Simulation summary

Ga2Y (P6/mmm)
functional: r2SCAN meta-GGA
mass density: 6.07 g/cm^3
energy above the convex hull of competing phases: -63 meV atom⁻¹
cohesive energy of the solid: 4.04 eV atom⁻¹
electronic DOS g(EF): 0.36 per eV per atom

Au5Pd5Mn2 (C2/m)
functional: r2SCAN meta-GGA
maximum local magnetic moment: 4.27 μ_B
net magnetization: 0.57 T
absolute value of the spin polarization at EF: 3 %
FM stabilisation energy against the most favourable competing order: 9 meV per magnetic atom

AuKSe2 (P4/mbm)
functional: r2SCAN+rVV10
mean atomic volume: 26.9 Å3/atom
observed: volume 27.16 Å³/atom (diffraction)

V2O5 (Pnma)
functional: r2SCAN+rVV10
magnetic moment: 0.00 Bohr magnetons per atom

InCdNa2 (Pmma), spin-orbit: if heavy
functional: phonons alone in r2SCAN, at 300 K
phonon contribution to the electrical resistivity at 300 K: 20.70 μΩ·cm
electron λ_mfp (300 K, r2SCAN, any SOC correction applied): 9.7 nm

CaTi2N3 (P-3m1), spin-orbit: if heavy
functional: isotropic Eliashberg theory in r2SCAN
isotropic Eliashberg Tc: 11.6 K

NbHf4N5 (I4/m)
functional: r2SCAN, quasi-harmonic to first order
direction-averaged linear expansion coefficient αL(300 K) computed with the r2SCAN functional: 6.8 ppm/K
r2SCAN average linear TEC in the range 300–1000 K: 7.9 ppm/K
r2SCAN Grüneisen parameter γ at 300 K: 1.98
r2SCAN thermal pressure coefficient at 300 K: 5.71 MPa/K

HfH2S (R3m)
functional: HSE06 hybrid DFT
calculated minimum vertical gap between the valence and conduction bands: 1.15 eV

HgKSb (P6_3/mmc)
functional: r2SCAN+rVV10
mean atomic volume: 33.4 Å3/atom

Cu4BaAs2(10-11) (R-3m)
functional: r2SCAN+rVV10
electron work function: 3.65 eV

S4N2 (P4_2nm)
functional: r2SCAN's bands fitted to HSE06's (with spin-orbit coupling)
bandgap of the input band structure (HSE06 with SOC): 2.30 eV

ordered Mg0.5Zn0.5S (Pna2_1), temperature: 300
functional: r2SCAN+rVV10
max. principal κL (300 K, BTE, r2SCAN): 13.48 W/mK
average lattice thermal conductivity κL at 300 K without isotope scattering (Boltzmann transport equation, r2SCAN): 13.12 W/mK
relative weight of four-phonon processes in the scattering of heat-conducting phonons at 300 K (r2SCAN Boltzmann transport): 9.1 %
phonon mean free path at which the normalized cumulative κL reaches 0.5 (BTE with r2SCAN, T = 300 K): 178.2 nm
lattice thermal conductivity along the a axis at 300 K from the Boltzmann transport equation with r2SCAN: 12.10 W/mK
BTE-calculated b-direction phonon thermal conductivity κph at 300 K in r2SCAN: 12.56 W/mK

Zr4CuGe (I422)
functional: isotropic Eliashberg theory in r2SCAN
isotropic Eliashberg Tc: 6.8 K

BaLaAlO4 (P212121)
functional: r2SCAN meta-GGA
mass density: 5.83 g/cm^3
energy above the convex hull of competing phases: -12 meV atom⁻¹
cohesive energy of the solid: 6.40 eV atom⁻¹

Mg2CdZn2S5 (Cmc21)
functional: r2SCAN meta-GGA
calculated E_gap: 2.93 eV

Cr2ZnTe4 (Fd-3m)
functional: r2SCAN+rVV10
maximum local magnetic moment: 3.11 μ_B
net magnetization: 0.38 T
absolute value of the spin polarization at EF: 63 %
FM stabilisation energy against the most favourable competing order: 10 meV per magnetic atom